ordered Hf0.5Zr0.5O2 [P-4m2], (001) in-plane biaxial strain of -1.2% by DFT (PBE) → εzz (z normal to the (001) plane) 0.539 %
manganese telluride (MnTe) [R-3m] by PW91 → net magnetic moment μ 0.00 μ_B/atom
SrPbTi2O6 [P4/mmm], +1.5% (001) biaxial strain, out-of-plane dimension fixed by DFT (PBE) → ΔE vs. the undeformed cell 6.431 meV/atom, mean in-plane stress σ∥ (positive = tensile) 5.601 GPa
B2NP [R3m] by PET-MAD-S 1.6 (machine-learned potential) → elastic tensor component C44 177.6 GPa
TaWC2 [C2/m] by r2SCAN meta-GGA → density of states within about 0.4 eV of the Fermi energy 0.367 states/eV per atom
ordered LiCl0.5Br0.5 [P3m1] by SevenNet-l3i5 (machine-learned potential) → min. optical phonon freq. at Γ (imag. as negative) 61.16 cm^-1
BAlN2 [P-4m2] by HSE03 → calculated bandgap energy 4.14 eV
NbPF [Cmmm], -2.4% strain applied along the [010] axis by PET-MAD-S 1.6 (machine-learned potential) → volume 16.2 Å³/atom
Be2ZnCdO4 [Pm], -1% strain applied along the [100] axis by DFT (PBEsol) → maximum distance from Be to its first-shell neighbors 1.756 Å, mean strain normal to the load axis 0.257 %
HfSSe, nanosheet by DFT (PBE) (remark: without LO-TO splitting) → top zone-centre optical mode 305 cm^-1
TaMo5N6 [P-6m2] by PET-OMat-S (machine-learned potential) → elastic tensor component C44 119.2 GPa
silicon nitride (Si3N4) [Fd-3m], in the unit cell of Ge3N4 by HSE06@PBE → calculated direct band gap 3.878 eV [experimental value: unstrained Si3N4 (cubic spinel, Fd-3m): band gap = 4.8 eV (powder, soft X-ray absorption and emission spectroscopy)]